formula, space group, case, theory, remark, result, lab value
SrMgO2 (strontium magnesium oxide), P3121, -, SCAN+rVV10, doubtful: it includes the strain energy of another functional's geometry, enthalpy of formation -3.0 eV atom⁻¹, -
MnSnTaS6 (manganese tin tantalum sulfide), P3m1, -, optPBE-vdW, -, enthalpy of formation -0.8 eV atom⁻¹, -
intermetallic CoCuTi2, Imm2, in the unit cell of CoCuAl2, PBEsol, -, DOS near E_F (about ±0.2 eV) 1.060 states/eV per atom; mean carrier speed at the Fermi energy 2.362 10⁵ m/s, -
HfSrP2O8, C2/m, -, PBEsol, without LO-TO splitting, highest Γ-point phonon frequency 1185 cm^-1, -
intermetallic MgFePt2, P4/mmm, "+1% (001) biaxial strain, out-of-plane dimension fixed", PBEsol+DMFT, -, largest persistent d-electron local moment in the paramagnet 2.834 μ_B; largest instantaneous d-electron local moment 2.977 μ_B, -
KBrCl2, R-3m, -, HSE06, -, D_calc 1.917 g/cm^3; mean distance to the closest neighbouring atom 2.593 angstrom; unit cell dimension a 5.065 angstrom; cell parameter along the c axis 22.21 angstrom; ⟨d_NN⟩ for Br 2.389 angstrom; ⟨d_NN⟩ for Cl 2.389 angstrom, -
CsCl-type CuPd, -, at a pressure of 12 GPa, r2SCAN, -, atomic volume 12 A^3/atom, CuPd (Pm-3m) at ambient pressure: volume 13.34 Å³/atom (diffraction)
SrMgS2O8, R-3, -, HISS, -, bulk modulus K 59 GPa, -